Computed values

## Bi1 Ge1 In1 Te4 (#160)
hybrid DFT (HSE06) results
computed smallest direct gap: 1.069 eV

## greenockite (cadmium sulphide), (10-10) surface plane, 7.1 Å thin film
DFT (PBEsol) results
computed smallest direct gap: 1.590 eV
measured: bulk CdS (P63mc): band gap = 2.42 eV

## Mg1 O3 Zn2, thin (010)-oriented layer, approx. thickness: 15 Å, orientation: {110} (parent cubic basis)
hybrid DFT (HSE06) results
computed smallest direct gap: 3.216 eV

## Ge2SSe (Pmc21), sheet, 2 layers
HSE06@PBE results
computed smallest direct gap: 1.847 eV
measured: bulk Ge2SSe (alloy, Pnma): smallest direct gap = 1.38 eV (polarised absorption and photoreflectance)

## vacancy-ordered double perovskite cesium hexachlorohafnate, (110) surface plane, 10.9 Å thin film
HSE06@PBE results
computed smallest direct gap: 5.676 eV
measured: bulk Cs2HfCl6 (Fm-3m): optical gap = 5.6 eV (powder, photoluminescence excitation maximum of the intrinsic 375 nm emission)

## ordered SnS0.5Se0.5 (#26)
HSE06@PBE results
computed smallest direct gap: 1.196 eV

## ordered Sn0.5Si0.5C (#186), (10-10) surface plane, 5.8 Å thin film
HSE06@PBE results
computed smallest direct gap: 1.084 eV

## ordered Hf0.5Zr0.5O2 (#7)
HSE06@PBE results
computed smallest direct gap: 6.192 eV

## ordered InSe0.5S0.5 (#11), 2D sheet, number of layers: 2
HSE06@PBE results
computed smallest direct gap: 2.387 eV

## Ag2 Br1 Cl2 Li1 (#156), (11-20) surface plane, 7.7 Å thin film
hybrid DFT (HSE06) results
computed smallest direct gap: 3.471 eV

## ScGaAlN3 (Imm2), (010) surface, 8.7 Å film
RPBE results
computed smallest direct gap: 1.980 eV

## Hf1 S1 Se5 Sn2 (#8), 2D sheet, number of layers: 1
DFT-LDA results
computed smallest direct gap: 0.660 eV

## zinc-blende HfC (F-43m), (110) surface, 7.1 Å film
HSE06@PBE results
computed smallest direct gap: 1.056 eV

## Ge2 Sb1 Sc1 Te5 (#8), (010) surface plane, 11.9 Å thin film
DFT (PBE) results
computed smallest direct gap: 0.849 eV

## PbCdSeTe (R3m), (11-20) surface, 8.5 Å film
MS2 results
computed smallest direct gap: 1.631 eV

## alpha-stannous oxide (#129)
r2SCAN+rVV10 results
computed smallest direct gap: 2.245 eV
measured: smallest direct gap = 2.5 eV